Simulation summary

CePtSn in F-43m, no. 216 / r2SCAN meta-GGA / cell volume per atom: 25 Å3/atom; vs lab value: CePtSn (Pna21): volume = 23.07 Å³/atom (diffraction)